With r2SCAN+rVV10, we obtain for RbCu2In9 in P6/mmm, #191 a share of the equilibrium shape on {0001} of 10.3 %.
With HSE06 hybrid DFT, we obtain for Au2SnO3 in P2_12_12_1, #19 a computed band gap of 1.02 eV.
Calculations on Mg3SeS2 in Cc with r2SCAN meta-GGA yield an electronic permittivity by r2SCAN of 3.93.
Calculations on Tl3NbSe4 in I-43m, #217 with r2SCAN meta-GGA yield an electrons' distance to the next band at their edge of 0.12 eV, a holes' least distance to the next band, among the states near their edge of 0.20 eV, a hole mass in the lightest direction of 0.78 mₑ, a hole mass in the heaviest direction of 0.78 mₑ, a distance from the holes' edge to the other spin's of 0.00 eV and a holes' distance to the next band at their edge of 0.38 eV.
Calculations on Zr35Ti36CoAl36 in R-3m with r2SCAN meta-GGA (remark: the magnetic order is undecided) yield a net magnetic moment of 0.02 μB/atom.
With r2SCAN meta-GGA, we obtain for NaNb3O8 in P2_1/c, #14 a volume of 12.2 Å³/atom. In experiments on NaNb3O8 (Pmmn), the volume is 14.05 Å³/atom (diffraction).
With r2SCAN+rVV10, we obtain for ZnCN2 in I-42d, #122 a volume of 12.8 Å³/atom. In experiments on it, the volume is 13.16 Å³/atom (293 K, diffraction).
Calculations on a (110)-oriented surface of PbSi15F64 in P-43m, #215 with r2SCAN+rVV10 yield a surface energy of 0.11 J/m2.
With r2SCAN+rVV10, we obtain for a (001)-oriented surface of LiGe2As3 in Cc, #9 (remark: may be polar) a surface energy of 0.70 J/m2.
Calculations on a (110)-oriented surface of zinc-blende CoO (on: cation, u: Co 4) with r2SCAN+U with 4 eV on Co yield an adsorption energy of CO on a metal or metalloid ion of -0.83 eV, an adsorption energy of H2O on a metal or metalloid ion of -1.29 eV and an adsorption energy of CO on a metal or metalloid ion less that of H2O of 0.46 eV.
Calculations on Sr7CuTi6Ir2O24 in Cm, #8 with r2SCAN meta-GGA (remark: the magnetic order is undecided) yield a net magnetic moment of 0.07 μB/atom.
Calculations on CoSi4 in I4/mmm, #139 with r2SCAN meta-GGA yield a mean energy of a set of vacancies of 1.40 eV.
With r2SCAN+rVV10, we obtain for NaCa2Cl5 in Cmcm, #63 a volume of 29.6 Å³/atom.
With PBEsol ΔSCF, scaled to measurement, we obtain for Sr3Ga2N4 in C2/c, #15 an estimated energy of Ce³⁺'s lowest 4f-5d absorption of 2.21 eV.
Calculations on CaS2O7 in P2_1/c, #14 with r2SCAN meta-GGA yield a shear modulus of 11 GPa and a Young's modulus of 22 GPa.
Calculations on a (011)-oriented surface of Mo11RuSi24 in P1, #1 with r2SCAN meta-GGA yield a surface energy of 1.78 J/m2.
With r2SCAN meta-GGA, we obtain for a (100)-oriented surface of Zn2GeSiP4 in I-4, #82 a surface energy of 1.05 J/m2.
Calculations on ZrCuSn2 in P4/nmm, #129 with r2SCAN meta-GGA yield a shear modulus of 47 GPa and a Young's modulus of 122 GPa.
Calculations on Y3InO in Pm-3m, #221 with r2SCAN meta-GGA yield a net magnetic moment of 0.00 μB/atom.
With r2SCAN meta-GGA, we obtain for BaMgSi in P4/nmm, #129 a volume of 28.3 Å³/atom. In the lab, it shows a volume of 27.88 Å³/atom (diffraction).
Calculations on Fe(N2H5)2(SO4)2 in P-1, #2 with r2SCAN+rVV10 yield a formation energy of -0.88 eV/atom.
With the study of adsorption in HSE06+D4 (starting from r2SCAN's structures), we obtain for the (001) surface of MgZr3Zn4 in I4/mmm (remark: on one of two sides that nearly tie) an adsorption energy of H by HSE06+D4 of -0.72 eV and an adsorption energy of H less that of S by HSE06+D4 of 2.73 eV.
Calculations on Na4AgCl5 in Immm, #71 with r2SCAN+rVV10 yield a net magnetic moment of 0.00 μB/atom.
Calculations on interstitial Cl in ThUCu4Si4 in P4/mmm with r2SCAN meta-GGA (remark: with the framework broken) yield a binding energy of one added Cl atom of -3.23 eV.
Calculations on a (021)-oriented surface of AgGe2As3 in Cc, #9 with r2SCAN meta-GGA yield a surface energy of 0.49 J/m2.
Calculations on Ag2GeO3 in P2_12_12_1, #19 with HSE06 hybrid DFT yield a computed band gap of 1.29 eV. Experimentally, Ag2GeO3 (phase not stated) has a band gap of 1.8 eV.
With the study of adsorption in BEEF-vdW (on RPBE's structures), we obtain for the (201) surface of Th2Pd2Au in P4/mbm a spread of the adsorption energy of H over BEEF-vdW's ensemble of 0.14 eV, a spread of the adsorption energy of CO over BEEF-vdW's ensemble of 0.25 eV and a spread of the adsorption energy of H less that of CO over BEEF-vdW's ensemble of 0.20 eV.
With HSE06 hybrid DFT, we obtain for AsS2 in C2/m, #12 a computed band gap of 1.62 eV.
Calculations on Ta3O6N in Cm, #8 with HSE06 hybrid DFT yield a computed least direct gap of 3.75 eV, a density of 7.92 g/cm³ and an energy above competing phases of -5 meV/atom.
Calculations on thortveitite-type In2Si2O7 with r2SCAN+rVV10 yield a net magnetic moment of 0.00 μB/atom.
With DFT (PBEsol), we obtain for ScPdGa in Pnma, #62 a shear modulus of 35 GPa and a Young's modulus of 94 GPa.
With HSE06+D3, we obtain for Ag2HgGeSe2S2 in C2 a net magnetic moment of 0.00 μB/atom.